DFT results

compound & space group & case & method & remark & result & measured \\
\hline
KLiSe & P4/nmm & -0.75% biaxial strain in the (110) plane & HSE06 hybrid DFT & - & calculated band-gap energy 3.73 eV & - \\
elpasolite caesium silver antimony chloride & - & - & CHGNet 0.3.0 (machine-learned potential) & - & average volume per atom 31.8 Å³ per atom & volume 30.32 Å³/atom (213 K, diffraction) \\
CsBr & Fm-3m & on the lattice of CsI & DFT (PBEsol) & doubtful & directional harmonic mean hole mass ⟨1/mh*⟩⁻¹ 1.894 mₑ & - \\
YScGaN3 & P3m1 & -0.75% biaxial strain in the (0001) plane & DFT-LDA & - & directional harmonic mean hole mass ⟨1/mh*⟩⁻¹ 0.599 mₑ & - \\
VMoC2 & R-3m & - & r2SCAN meta-GGA & - & calculated band-gap energy 0.00 eV & - \\
zinc-blende gallium monoarsenide & - & applied [110]–[001] shear of +1.5% & HSEsol & - & calculated Eg^dir 1.125 eV & unstrained GaAs (zincblende, F-43m): band gap 1.42 eV (300 K, spectroscopic ellipsometry) \\
tripotassium antimonide (K3Sb) & P63/mmc & - & PET-OMAD-S (machine-learned potential) & - & C44 4.50 GPa; VRH Poisson's ratio 0.277; longitudinal sound speed in the polycrystalline material 2.966 km s⁻¹; polycrystalline shear wave velocity 1.647 km s⁻¹; Debye temperature ΘD from the average sound velocity 157.6 K & - \\
MgGeO2 & R-3m & - & LDA+U & - & average electron effective mass 0.51 mₑ & - \\